Formula & Space group & Case & experimental value & Theory & Result \\
\hline
SnO2 & I-42d & - & SnO2 (P42/mnm): Poisson's ratio 0.29 (single crystal, Voigt-Reuss-Hill average of ultrasonic elastic constants), transverse speed of sound 3.75 km/s (polycrystal, ultrasonic); SnO2 (rutile, P42/mnm): longitudinal speed of sound 7.14 km/s (polycrystal), Debye temperature 563 K & HSE06 & elastic constant C33 22.11 GPa; elastic constant C44 7.52 GPa; Poisson's ratio (Hill average) 0.282; longitudinal speed of sound in a polycrystal 2.755 km/s; transverse speed of sound in a polycrystal 1.518 km/s; elastic Debye temperature 176.3 K \\
PtCeSi & P6_3/mmc & at the lattice parameters of CeNiSi & - & r2SCAN & elastic constant C33 184.6 GPa; elastic constant C44 55.56 GPa; Poisson's ratio (Hill average) 0.369; longitudinal speed of sound in a polycrystal 4.901 km/s; transverse speed of sound in a polycrystal 2.233 km/s; elastic Debye temperature 282.9 K \\
Rh8Cu & I4/mmm & - & - & PBEsol & elastic constant C33 415.7 GPa; elastic constant C44 167.4 GPa; Poisson's ratio (Hill average) 0.288; longitudinal speed of sound in a polycrystal 6.109 km/s; transverse speed of sound in a polycrystal 3.335 km/s; elastic Debye temperature 466.8 K \\
Al2GaAs3 & P3m1 & - & - & r2SCAN & elastic constant C33 163.2 GPa; elastic constant C44 36.55 GPa; Poisson's ratio (Hill average) 0.251; Vickers hardness (empirical estimate) 6.758 GPa; longitudinal speed of sound in a polycrystal 5.647 km/s; transverse speed of sound in a polycrystal 3.255 km/s \\
Nb6Cu7 & R-3m & - & - & PBEsol & elastic constant C33 315.6 GPa; elastic constant C44 75.06 GPa; Poisson's ratio (Hill average) 0.319; longitudinal speed of sound in a polycrystal 5.633 km/s; transverse speed of sound in a polycrystal 2.902 km/s; elastic Debye temperature 400.4 K \\
Ga3ZnCo4 & P4/mmm & - & - & PBEsol & elastic constant C33 281.6 GPa; elastic constant C44 129.7 GPa; Poisson's ratio (Hill average) 0.289; longitudinal speed of sound in a polycrystal 5.929 km/s; transverse speed of sound in a polycrystal 3.230 km/s; elastic Debye temperature 476.7 K \\
AgNiSr2 & P6_3/mmc & at the lattice parameters of Sr2NiCu & - & PBEsol & elastic constant C33 44.53 GPa; elastic constant C44 5.05 GPa; Poisson's ratio (Hill average) 0.389; longitudinal speed of sound in a polycrystal 3.277 km/s; transverse speed of sound in a polycrystal 1.397 km/s; elastic Debye temperature 153.3 K \\
Zr4MoGa & P4/mcc & - & - & HSE06 & elastic constant C33 175.8 GPa; elastic constant C44 49.48 GPa; Poisson's ratio (Hill average) 0.358; longitudinal speed of sound in a polycrystal 4.893 km/s; transverse speed of sound in a polycrystal 2.299 km/s; elastic Debye temperature 281.3 K \\